Calculated properties

According to BEEF-vdW, tetragonal Ba2WCuO6 (I4/mmm) ((001) plane strained biaxially by +2%, remaining dimensions unchanged) has a net moment of 0.10 μB/atom.
According to r²SCAN, RuCoSi (P4/nmm) (-3% biaxial strain in the (001) plane) has a net moment of 0.61 μB/atom.
According to LDA (VWN), tetragonal FePt2Ni (P4/mmm) ((001) plane strained biaxially by +1.5%, remaining dimensions unchanged) has a net moment of 1.16 μB/atom.
At the BEEF-vdW level, tetragonal CrPt4CoP (P4/mmm) shows a net moment of 0.67 μB/atom.
According to GGA-PBEsol, NaTbSe2 (R-3m) (+3% biaxial strain in the (11-20) plane, other dimensions held) has a net moment of 1.50 μB/atom.
According to r²SCAN, FePd3B4 (Pmm2) (spins parallel) has a net moment of 0.25 μB/atom.
According to DFT-LDA, cubic Nb4Mn4Ni4Tl3Ga (P-43m) (remark: not the ground state) has a net moment of 0.00 μB/atom.
At the r²SCAN level, bcc Fe (collinear up-up-down state) shows a net moment of 0.83 μB/atom. When Fe (Im-3m) is measured, the saturation moment per atom is 2.22 μB (magnetization).
At the WC level, tetragonal CrFe2Ru (I4/mmm) (remark: doubtful) shows a net moment of 0.31 μB/atom.
At the r²SCAN level, IrNi5 (C2/m) (-0.8% uniaxial strain along [001]) shows a net moment of 0.78 μB/atom.
According to GGA-PBEsol, CaCu5-type LaNi5 (P6/mmm) (under +3.38% shear between [0001] and [11-20]) has a net moment of 0.21 μB/atom.
At the rMS-RPBEl level, tetragonal CoCu3Al4 (P4/mmm) shows a net moment of 0.08 μB/atom.
According to vdW-DF, tetragonal Fe4Pd4Pt5 (I4/m) has a net moment of 1.17 μB/atom.
At the r²SCAN level, tetragonal Ac2CrAlO6 (P4/mmm) (remark: not the ground state) shows a net moment of 0.30 μB/atom.
According to rev-vdW-DF2, monoclinic Hf2VS4Te2 (Cm) has a net moment of 0.14 μB/atom.
According to GGA-PBEsol, R-phase BiFeO3 (under +6.75% shear between [1-100] and [0001]) has a net moment of 0.00 μB/atom. Measurements on BiFeO3 (perovskite) find a saturation moment per atom of 0.01 μB (in a saturating field, 5 K, weak ferromagnetism of canted antiferromagnet, epitaxial film, SQUID magnetometry).
At the PBEsol+SOC level, orthorhombic KUCuS3 (Cmcm) shows a net moment of 0.28 μB/atom.
According to HSE, monoclinic HfVSe3Te (Pm) (keeping the HfTaSe3Te lattice) has a net moment of 0.24 μB/atom.
At the r2SCAN+rVV10 level, tetragonal V3NbFe2 (P4/mmm) (remark: doubtful) shows a net moment of 0.07 μB/atom.
According to HSE, tetragonal TiAlTa2O8 (I-4) (keeping the YAlTa2O8 lattice) has a net moment of 0.08 μB/atom.
At the SCAN+rVV10 level, Co2Se (Cmcm) shows a net moment of 0.96 μB/atom.
According to vdW-DF-cx, WMn4Al (F-43m) (remark: doubtful) has a net moment of 0.18 μB/atom.
At the GGA-PBEsol level, WPt2Co (Cmcm) shows a net moment of 0.11 μB/atom.
According to GGA-PBEsol, hexagonal Ti3Co13 (P-6m2) has a net moment of 0.90 μB/atom.
At the GGA-PBEsol level, CoPt2Ni5 (Cmmm) (on the lattice of CoFe2Ni5) shows a net moment of 0.65 μB/atom.
According to MS-PBEl, VMnFeZn (F-43m) (remark: doubtful) has a net moment of 0.49 μB/atom.
According to GGA-PBEsol, tetragonal ErPdAs2 (P4/nmm) (remark: not the ground state) has a net moment of 0.63 μB/atom.
According to HSE, hexagonal Fe6BSi2 (P-62m) ((0001) in-plane biaxial strain of +3%) has a net moment of 1.65 μB/atom.
According to r²SCAN, tetragonal Fe2Pt5Zn (I4/mmm) has a net moment of 0.94 μB/atom.
According to r²SCAN, cubic Cr2As (Fm-3m) (remark: not the ground state) has a net moment of 2.30 μB/atom.
At the SCAN+rVV10 level, tetragonal RbMnSe2 (I-4m2) shows a net moment of 1.00 μB/atom.
According to SOGGA11, L12 TiCo3 has a net moment of 0.69 μB/atom.